Simulation summary

1. tetragonal Ti2Mn2Co2SnGe in P-4m2: HSE06 mean atomic volume 12.7 Å3/atom
2. Heusler NbNi2Ga: MACE-MPA-0 (machine-learned potential) mean atomic volume 13.5 Å3/atom
3. cubic Cs2KIrF6 in Fm-3m: r2SCAN+SOC mean atomic volume 18.9 Å3/atom
4. Ba3CaMg in Cmcm: MACE-MPA-0 (machine-learned potential) mean atomic volume 48.9 Å3/atom
5. orthorhombic SrCuO2 in Cmmm: SevenNet-0 (machine-learned potential) mean atomic volume 13.6 Å3/atom
6. rhombohedral zinc telluride (ZnTe) in R-3m: rVV10 mean atomic volume 29.0 Å3/atom; vs measured: ZnTe (F-43m): volume 28.08 Å³/atom (diffraction)
7. orthorhombic HfTa5W6 in Immm: PBEsol mean atomic volume 16.7 Å3/atom
8. rhombohedral In6PAs5 in R3: PBEsol mean atomic volume 27.7 Å3/atom